Calculated properties

hexagonal Ni$_{3}$Sn, neutral Ni-on-Sn antisite defect, 24-atom cell, Sn-rich; DFT (PBEsol); energy of formation 2.0 eV
anatase-type ZrO$_{2}$, (110) surface plane, 7.1 Å film; CHGNet 0.3.0 (machine-learned potential); surface energy per unit area 1.3 J/m²; vs lab value: ZrO2 (amorphous): mean surface energy 0.7 J/m² (surface enthalpy, derived from experimental data)
4H-SiC, (10-10) surface plane, 5.4 Å film, hydrogen-capped; HSE06@PBE; calculated bandgap energy 4.2 eV; vs lab value: bulk SiC (4H polytype, P63mc): band gap 3.26 eV
ordered Hf$_{0.75}$Zr$_{0.25}$O$_{2}$ (Pmm2), In at the Hf position (site 1 of 2), 1 in 6; revPBE (remark: doubtful: it includes the strain energy of another functional's geometry); substitution energy E$_{sub}$ 8.1 eV